DFT results

Compound	Space group	Case	Theory	Atomic volume [Å³/atom]	measured
orthorhombic Zr7Cr	Cmmm	-	r2SCAN meta-GGA	21.7	-
CMo2	P-3m1	+1.5% biaxial strain in the (10-10) plane	AM05	12.4	-
orthorhombic MnPt5	Cmmm	-	PET-OMat-S (machine-learned potential)	15.3	-
orthorhombic AuAgIn3Sn	Pmm2	-	HSE06 hybrid DFT	24.4	-
cubic RhSn2	Fm-3m	-	MACE-MPA-0 (machine-learned potential)	21.7	RhSn2 (I4/mcm): volume = 19.25 Å³/atom (diffraction)
CaScCu2Pb2	P-3m1	+1.5% biaxial strain in the (0001) plane	r²SCAN+SOC	22.2	-
tetragonal Ti2Ru3Al	P4/mmm	-	HSE06 hybrid DFT	13.9	-
tetragonal AgCd2AlTe4	I-42m	+1.5% isotropic strain within the (001) plane	r²SCAN+D3(BJ)-ATM	32.7	-
orthorhombic Zr3TaCN3	Amm2	-	r²SCAN+SOC	11.9	-
tetragonal Ti2Pd3Ag	P4mm	-	LAK	16.6	-
rhombohedral Al5As2Sb3	R-3m	-1% isotropic strain within the (11-20) plane	PET-OMAD-S (machine-learned potential)	20.6	-
Rh2NiAl3	P4/mmm	-	SevenNet-0 (machine-learned potential)	13.1	-